DFT results

crystal & symmetry & system & theory & result & experiment \\
\hline
full-Heusler FeNi2Si & - & - & PBEsol & theoretical electronic band gap 0.00 eV & - \\
Hf1 O9 Sr3 Ti1 Zr1 & Amm2, orthorhombic & external pressure of 12 GPa & r2SCAN & theoretical electronic band gap 3.20 eV & - \\
Nb1 O6 Sn1 Sr2 & P4/mmm, tetragonal & - & PBEsol & crystallographic density Dx 5.982 g/cm3; mean distance to the closest neighbouring atom 2.186 Å; cell parameter a 4.051 Å; cell length c 8.167 Å; average nearest-neighbor distance at the 12-coordinate Sr site 2.872 Å & - \\
ScAlO3 & Cc & - & BLYP & volume 15.1 Å^3/atom & ScAlO3 (Pnma): volume = 9.30 Å³/atom (293 K, diffraction) \\
Mg3 Se4 Zn1 & P3m1, trigonal & - & PBEsol & direction-averaged hole mass mh (harmonic mean) 0.424 m_e & - \\
B1 N2 Sc1 & P-3m1, trigonal & - & r2SCAN & N(E) within ~0.4 eV of EF 0.266 states/eV per atom & - \\
Na6CS & P-6m2 & - & PBEsol & volume 21.1 Å^3/atom & - \\
Al1 N2 Sc1 & P3m1, trigonal & - & PET-MAD-S 1.6 (machine-learned potential) & second-order elastic constant C44 69.89 GPa & - \\